Q: What does DFT-r2SCAN give for monoclinic LaScTiBiO$_{6}$ (space group Pm) (at 6 GPa)?
A: The computed E$_{gap}$ is 0.0 eV.

Task: estimate the DFT-PBEsol result for orthorhombic KYCoO$_{3}$ (space group Imm2).
Answer: heat of formation -2.0 eV atom⁻¹

Q: What does CHGNet 0.3.0 (machine-learned potential) give for ZrHf4Nb3N8 (space group R3m) (at 10 GPa)?
A: The volume is 11 Å^3/atom.

Q: What does DFT-PBEsol give for tetragonal HfSi$_{2}$ (space group I4/mmm)?
A: The near-Fermi-level density of states (DOS, window half-width ≈ 0.2 eV) is 0.660 states/eV per atom, the Fermi-surface average of v$_{F}$ is 5.564 10⁵ m/s and the energy relative to the Cmcm phase is 233.8 meV per atom.

Task: estimate the PET-OMAD-S (machine-learned potential) result for tetragonal ordered Ga$_{0.75}$In$_{0.25}$N (space group I4/mmm).
Answer: K$_{0}$ 208 GPa

Task: estimate the DFT-r2SCAN result for gamma-CuI (space group F-43m).
Answer: directionally averaged hole effective mass (harmonic mean) 0.481 m_0
In the lab, it shows a hole mass of 1.4 m_e (from emission band temperature shift, exciton-electron collision emission).

Task: estimate the PBEsol0 result for triclinic Si$_{3}$GeN$_{4}$SeO (space group P1).
Answer: computed E$_{g}$ (direct) 5.639 eV

Task: estimate the DFT-PBE result for orthorhombic Na$_{2}$LiAg$_{2}$F$_{5}$ (space group Imm2).
Answer: computed E$_{g}$ (direct) 1.369 eV

Task: estimate the DFT-PBEsol result for PtSi (space group P213).
Answer: volume 15 Å^3/atom
Experiment gives PtSi (Pnma) a volume of 14.79 Å³/atom (diffraction).

Q: What does revPBE+D3(BJ) give for trigonal In$_{3}$B$_{5}$Sb$_{8}$ (space group P3m1)?
A: The computed E$_{gap}$ is 0.0 eV.

Q: What does DFT-r2SCAN give for tetragonal PNbS$_{4}$ (space group I$\bar{4}$) (-1% biaxial strain in the (001) plane)?
A: The strain energy is 0.185 meV per atom and the mean biaxial stress (tension positive) is -0.103 GPa.

Task: estimate the GLLB-SC result for Ba2PbSnO6 (space group I4/m) (at 6 GPa).
Answer: computed E$_{gap}$ 1.7 eV